{"compound": "Rb3Sr", "space_group": "Pm-3m", "method": "DFT (LDA)", "formation energy [eV per atom]": 0.12}
{"compound": "Hf3ZrO8", "space_group": "Pm-3m", "method": "DFT (r2SCAN)", "mean electron effective mass [electron masses]": 0.91}
{"compound": "ordered Ga0.5Al0.25In0.25As0.25Sb0.75", "space_group": "Cm", "method": "DFT (PBEsol)", "volume [Å³ per atom]": 28.6}
{"compound": "SrHg2Si2", "space_group": "Imm2", "method": "DFT (PBE)", "volume [Å³ per atom]": 23.9}
{"compound": "TiWCSi", "space_group": "R3m", "method": "AM05", "remark": "doubtful: it includes the strain energy of another functional's geometry", "formation energy [eV per atom]": -0.40}
{"compound": "ordered W0.75Mo0.25S2", "space_group": "Imm2", "method": "GFN1-xTB (tight binding)", "mean electron effective mass [electron masses]": 0.83}
{"compound": "Ca2V2O5", "space_group": "Pbam", "system": "uniaxial [100] strain of +2.4%, laterally clamped", "method": "DFT (PBE)", "remark": "not the ground state", "density of states within about 0.4 eV of the Fermi level [states/eV per atom]": 0.509, "spin polarisation near the Fermi level [%]": 70.15, "largest spin moment on one atom [μB]": 1.646, "energy relative to the unstrained cell [meV/atom]": 3.054, "uniaxial stress, positive in tension [GPa]": 3.460}
{"compound": "Zr3GeO8", "space_group": "Pmm2", "method": "DFT (PBEsol)", "remark": "doubtful", "hole mass (harmonic mean over directions) [m_e]": 2.158}
{"compound": "austenite (iron)", "method": "DFT (LDA)", "remark": "not the ground state", "density of states within about 0.2 eV of the Fermi level [states/eV per atom]": 1.817, "mean Fermi velocity [10⁵ m/s]": 3.451, "largest spin moment on one atom [μB]": 0.000, "measured": "ordered moment 0.7 μB (γ (fcc), for Fe, approximate, metastable γ-Fe at low temperature)"}
{"compound": "iron palladium (FePd)", "space_group": "P6_3/mmc", "method": "EAM (force field)", "elastic constant C44 [GPa]": 36.25}
{"compound": "NaLaRu2O6", "space_group": "Imm2", "method": "optB88-vdW", "net magnetic moment [μB per atom]": 0.33}
{"compound": "Cs2ScAgCl6", "space_group": "P4/mmm", "system": "67% unlike-species pairs, P4/mmm ordering", "method": "CHGNet 0.3.0+D3(BJ) (machine-learned potential)", "energy relative to the Fm-3m order [meV/atom]": 18.34}
{"compound": "LaY4N5", "space_group": "R-3m", "method": "DFT (LDA)", "remark": "doubtful: it includes the strain energy of another functional's geometry", "formation energy [eV per atom]": -1.99}
{"compound": "NbWSi", "space_group": "P-62m", "method": "DFT (PBEsol)", "elastic constant C44 [GPa]": 151.7, "Poisson's ratio (Hill average)": 0.284, "longitudinal speed of sound in a polycrystal [km/s]": 6.088, "transverse speed of sound in a polycrystal [km/s]": 3.343, "elastic Debye temperature [K]": 448.1}
{"compound": "ordered Ge0.125Si0.875", "space_group": "P-43m", "system": "-0.75% isotropic strain within the (001) plane", "method": "GFN1-xTB (tight binding)", "volume [Å³ per atom]": 22.1}
{"compound": "Ga3AsP2O12", "space_group": "C2", "system": "ε_biax = +1.6% in the (100) plane, all other strains zero", "method": "DFT (r2SCAN)", "lowest optical phonon at the zone centre (negative if imaginary) [cm⁻¹]": 47.28, "mean electronic relative permittivity": 2.662, "long-wavelength refractive index (mean over directions)": 1.632}
{"compound": "MgZnHf2O6", "space_group": "R3", "method": "DFT (PBE)", "remark": "doubtful: it includes the strain energy of another functional's geometry", "formation energy [eV per atom]": -2.88}
{"compound": "RuAl3", "space_group": "P42/mnm", "method": "DFT (r2SCAN)", "computed band gap [eV]": 0.26}
{"compound": "Sn2SSe", "space_group": "Pmn21", "system": "+1.5% biaxial strain in the (010) plane", "method": "rev-vdW-DF2", "computed smallest direct gap [eV]": 0.949}
{"compound": "tricobalt tetroxide (Co3O4)", "space_group": "Fd-3m", "method": "DFT (PBE)", "remark": "doubtful", "density [g/cm³]": 6.156, "mean distance to the nearest neighbour [Å]": 1.896, "lattice constant a [Å]": 8.040, "mean distance from the Co site to its first shell of neighbours [Å]": 1.919, "measured": "density 6 g/cm³, a = 8.09 Å (H1_1 (spinel type), diffraction)"}
{"compound": "CaTi2S4", "space_group": "Fd-3m", "method": "PET-OMat-S (machine-learned potential)", "volume [Å³ per atom]": 22.0}
{"compound": "NaPF6", "space_group": "R-3", "method": "DFT (PBEsol)", "remark": "doubtful", "volume [Å³ per atom]": 13.2, "measured": "NaPF6 (Fm-3m): volume 13.79 Å³/atom (diffraction)"}
{"compound": "ordered GeS0.125Se0.5Te0.375", "space_group": "Pm", "method": "rev-vdW-DF2", "shortest distance from Ge to its first shell of neighbours [Å]": 2.425, "longest distance from Ge to its first shell of neighbours [Å]": 3.131}
{"compound": "TiNb", "space_group": "Cmmm", "method": "r2SCAN+D3(BJ)", "volume [Å³ per atom]": 17.1}
{"compound": "La3YO6", "space_group": "P3m1", "method": "MACE-MPA-0 (machine-learned potential)", "volume [Å³ per atom]": 15.9}
{"compound": "ordered W0.5Mo0.5SiC2", "space_group": "P3m1", "system": "+1% isotropic strain within the (0001) plane", "method": "LAK", "density of states within about 0.2 eV of the Fermi level [states/eV per atom]": 0.363}
{"compound": "Ba2BiTaO6", "space_group": "R-3", "method": "hybrid DFT (HSE06)", "computed smallest direct gap [eV]": 3.688, "measured": "Ba2BiTaO6 (R-3): band gap 3.2 eV (film, 40 nm, optical absorption)"}
{"compound": "ordered Mg0.25Cd0.25Zn0.5Se", "space_group": "Pm", "system": "+0.8% isotropic strain within the (001) plane", "method": "PET-MAD-S 1.6+D3(BJ) (machine-learned potential)", "energy relative to the unstrained cell [meV/atom]": 0.860, "mean in-plane stress, positive in tension [GPa]": 0.715}
{"compound": "GaAl2As3", "space_group": "P3m1", "system": "on the lattice of GaAl2P3", "method": "PET-MAD-S 1.6 (machine-learned potential)", "bulk modulus [GPa]": 111}
{"compound": "PbFCl-type zirconium oxysulfide", "system": "uniaxial strain ε = +3% along [110]", "method": "PW91", "mean electron effective mass [electron masses]": 0.43}
{"compound": "OsRhAl2", "space_group": "Fm-3m", "method": "DFT (r2SCAN)", "bulk modulus [GPa]": 234}
{"compound": "Sr2HfSnO6", "space_group": "Fm-3m", "method": "GW (G0W0 from PBE)", "computed smallest direct gap [eV]": 5.331}